Computed values

PBE0 run on ordered Sc₀.₇₅Al₀.₂₅N (space group R3̄m) finished: calculated band gap Eg = 1.9 eV
HSE03 run on SmS (space group Fm3̄m) finished: calculated band gap Eg = 0.0 eV [observed: band gap 0.2 eV]
HSE06 run on BaPbPI (space group Pmm2) finished: calculated band gap Eg = 0.5 eV
HSEsol run on pyrite-type ZnSe2 (space group Pa-3) finished: calculated band gap Eg = 1.6 eV
PBE0@PBE run on skutterudite IrSb₃ (remark: doubtful: the smearing may have much effect on the result) finished: calculated band gap Eg = 1.1 eV
HSEsol run on Pb3Ti2SnO9 (space group Cm), -3% uniaxial strain along [001] finished: calculated band gap Eg = 3.4 eV
HSE06@PBE run on ZnCl2, sheet, -2% biaxial strain in its plane finished: calculated band gap Eg = 6.1 eV
PBE run on CdAs (space group Fm3̄m) finished: calculated band gap Eg = 0.0 eV
HSE06+D3(BJ) run on Zr₄CSb₄ (space group I4/mmm) finished: calculated band gap Eg = 0.0 eV
HSE06 run on berndtite (SnS₂) (space group P3̄m1) finished: calculated band gap Eg = 1.9 eV [observed: band gap 2.3 eV (hexagonal)]
PBE0@PBE run on Mg₃CTe (space group Pm3̄m) finished: calculated band gap Eg = 2.1 eV
HSE06 run on Sb₂SeTe₂ (space group R3m), +2% [112̄0] uniaxial strain (remark: doubtful) finished: calculated band gap Eg = 0.6 eV [observed: unstrained Sb2SeTe2 (alloy, R-3m): band gap 0.42 eV (98 K, FTIR)]
HSE06 run on Sc₂InN₃ (space group Immm), (001) plane strained biaxially by +2.4% finished: calculated band gap Eg = 2.3 eV
revTPSS run on TiZrN2 (space group P-6m2), +2% biaxial strain in the (10-10) plane finished: calculated band gap Eg = 0.0 eV
HSE06@PBE run on SiC3 (space group Imm2), +1% uniaxial strain along [100] finished: calculated band gap Eg = 1.5 eV
r²SCAN run on CuNbO3 (space group R-3c), +2% biaxial strain in the (0001) plane, other dimensions held finished: calculated band gap Eg = 0.4 eV [observed: unstrained CuNbO3 (C2/m): band gap 2.0 eV]